Crystal & Space group & System & experiment & Method & Remark & Result \\
\hline
HfZr & P-6m2 & Ta substituting for Hf, 1 in 18 & - & PET-MAD-S 1.6 (machine-learned potential) & - & energy of substitution 0.56 eV \\
Na4SSe & P4/mmm & (101) surface, 7.7 Å film & - & PBE+D3(BJ) & doubtful: it includes the strain energy of another functional's geometry & surface energy γ 0.40 J/m2 \\
PtS3SeSn & Pm & - & - & PBE+D3(BJ) & - & harmonic mean of the directional hole effective masses 0.396 m₀; VRH shear modulus G 28.83 GPa; Young's modulus (Voigt–Reuss–Hill average) 71.10 GPa; Poisson's ratio from the Hill-averaged bulk and shear moduli 0.233 \\
As3Ga4Sb & P-43m & neutral arsenic antisite on the antimony site, relative to the pure elements, supercell of 32 atoms & - & GGA-PBEsol & doubtful: it includes the strain energy of another functional's geometry & E_form -0.45 eV \\
C2TaV & - & (11-20) film, ~9 Å thick ({110} of the parent cubic lattice) & - & GGA-PBE & - & E_vac − EF 4.12 eV \\
Hg4S3Se & P-43m & - & - & GGA-PBEsol & - & mixing enthalpy with respect to F-43m HgS and F-43m HgSe 3.811 meV/atom \\
BiS3Sb & R3m & sheet, 3 monolayers & - & DFT-LDA & - & energy of cleavage 0.32 J/m2 \\
HgSeTeZn(11-20) surface & P3m1 & slab thickness = 6.4 Å & - & HSE & - & computed minimum direct band gap 2.242 eV \\
chalcopyrite CuAlSe2 & I-42d & (110) surface, 6.0 Å film & - & r²SCAN+D3(BJ)-ATM & - & surface energy γ 0.55 J/m2 \\
F6TiTl2 & P-3m1 & - & - & SevenNet-0 (machine-learned potential) & - & VRH shear modulus G 6.92 GPa; Young's modulus (Voigt–Reuss–Hill average) 19.00 GPa; c11 37.83 GPa; c12 26.84 GPa; c13 16.33 GPa; c33 32.44 GPa \\
AlInN4ScY & Pmm2 & - & - & PET-OMat-S+D3(BJ) (machine-learned potential) & - & ΔHf -1.14 eV per atom \\
C5Nb2Ta3 & R-3m & neutral missing tantalum atom (site 1 of 2), relative to the pure elements, supercell of 40 atoms & - & r²SCAN & - & E_form 4.19 eV \\
GeMgP2 & Pna21 & - & GeMgP2 (sphalerite, F-43m): band gap 2.0 eV & HSE & - & computed minimum direct band gap 2.432 eV \\
eta-AuSn4 & Ccce & - & AuSn4 (Aea2): volume 24.84 Å³/atom (diffraction) & SevenNet-l3i5 (machine-learned potential) & - & mean atomic volume 26.3 A^3/atom \\
MoS2Se2Ta & P-6m2 & bismuth at the tantalum position, 1 out of 4 & - & GGA-PBEsol & doubtful: it includes the strain energy of another functional's geometry & energy of substitution 5.37 eV \\
GeSb2S2Te2 & R3m & neutral S vacancy (6-fold site), 28-atom cell & - & rVV10 & - & average outward displacement of the defect's nearest neighbors -0.072 angstrom; maximum atomic displacement in the host lattice 0.291 angstrom \\